Computed values

Calculations on In3AlP2As2 (R3m) with SCAN (remark: doubtful: it includes the strain energy of another functional's geometry) yield a formation energy of -0.38 eV per atom. Calculations on FeCoB2 (Pmn21) (-1.5% biaxial strain in the (010) plane) with MACE-MPA-0 (machine-learned potential) yield a volume of 7.6 Å³ per atom. With PET-OMat-S (machine-learned potential), we obtain for Mo3B (Cmcm) a bulk modulus of 264 GPa. With PBE, we obtain for a 2D slab of HfTaSe4 (+3% in-plane biaxial strain) a work function of 4.87 eV. With PBEsol, we obtain for Cu4Sn4AsP3 (P-43m) a density of states within about 0.4 eV of the Fermi level of 0.295 states/eV per atom. Calculations on ZnCdBi4O12 (Pm) ((100) plane strained biaxially by +1.6%, remaining dimensions unchanged) with PBE yield a mean distance to the nearest neighbour of 2.142 Å, a shortest distance from Zn to its first shell of neighbours of 2.078 Å and a longest distance from Zn to its first shell of neighbours of 2.281 Å. With PET-MAD-S 1.6+D3(BJ) (machine-learned potential), we obtain for LiGaAsCl (I212121) (+1% biaxial strain in the (010) plane) (remark: without LO-TO splitting) a highest zone-center phonon frequency of 342 cm⁻¹. Calculations on BaSnO3 (Pm-3m) (in the BaPbO3 lattice) with r²SCAN yield a computed band gap of 0.50 eV. In the lab, unstrained BaSnO3 (cubic perovskite, Pm-3m) shows a band gap of 2.99 eV (single crystal, 300 K, optical absorption). With r²SCAN, we obtain for In2AlSb3 (P-3m1) a density of states within about 0.2 eV of the Fermi level of 0.538 states/eV per atom. Calculations on TiSnS4 (I-4) (under uniaxial strain of +3% in the [001] direction) with GW (G0W0@PBE) yield a computed band gap of 2.03 eV. Calculations on SrTiO3 (P4mm) with PBEsol yield a mean electron effective mass of 0.55 electron masses. Measurements on SrTiO3 (phase not stated) find an electron mass of 4.9 m_e (5.3e+20 carriers per cm³, 4.2 K, density-of-states, all ellipsoids, n-type hydrogen-reduced, magnetic susceptibility). With PBEsol, we obtain for Co2FeAl (Cmmm) a density of states within about 0.4 eV of the Fermi level of 0.512 states/eV per atom, a spin polarisation near the Fermi level of -7.18 %, a largest spin moment on one atom of 2.744 μB and an energy relative to the Cmmm order with 50% unlike pairs of -3.080 meV/atom. Measurements on CoFe0.5Al0.5 (Pm-3m) find an ordered moment of 2.68 μB (film, 10 nm, for Fe, 300 K, XMCD sum rules). Calculations on orthorhombic perovskite YGaO3 with LDA (remark: doubtful: it includes the strain energy of another functional's geometry) yield a formation energy of -3.10 eV per atom. With PET-OMat-S (machine-learned potential), we obtain for Ti2CoCu (P4/mmm) a lowest optical phonon at the zone centre (negative if imaginary) of -49.36 cm⁻¹. Calculations on KYS2 (R-3m) with WC yield a computed band gap of 2.26 eV. As measured, KYS2 (R-3m) has a band gap of 4.01 eV (doped, band edge in photoluminescence excitation). With r²SCAN, we obtain for KLaSn2O6 (P4/mmm) a computed smallest direct gap of 2.390 eV. With PW91, we obtain for SiGe (Imm2) (+1.6% uniaxial strain along [100], other dimensions held) a hole mass (harmonic mean over directions) of 0.142 m_e. Calculations on ordered InAs0.5Sb0.5 (P3m1) with PET-OMat-S (machine-learned potential) yield a formation energy of -0.15 eV per atom. With PBE+D3(BJ), we obtain for SnPtS2Se2 (Pm) ((001) in-plane biaxial strain of +3%) a longest distance from Pt to its first shell of neighbours of 2.527 Å and a strain normal to the (001) plane of -5.478 %. Calculations on Li7VAs4 (C2/c) with HSE06 yield a computed smallest direct gap of 1.846 eV. With LDA, we obtain for Ag2PdGe (P3m1) (external pressure of 5 GPa) (remark: doubtful: the k-mesh, or the interpolation on it, may be too coarse) a density of states within about 0.2 eV of the Fermi level of 0.354 states/eV per atom and a mean Fermi velocity of 6.870 10⁵ m/s. Calculations on Ti5CN4 (C2/m) with GFN1-xTB (tight binding) (remark: without LO-TO splitting) yield a highest zone-center phonon frequency of 536 cm⁻¹. With r2SCAN+rVV10, we obtain for GaN (P63/mmc) (at 1.5 GPa) a volume of 14.5 Å³ per atom. As measured, GaN (P63mc) at ambient pressure has a volume of 11.52 Å³/atom (diffraction). With HSE06@PBE, we obtain for bromellite (BeO) (+3% strain along [11-20], no Poisson relaxation) a computed smallest direct gap of 9.127 eV. As measured, unstrained BeO (wurtzite, P63mc) has a band gap of 10.6 eV.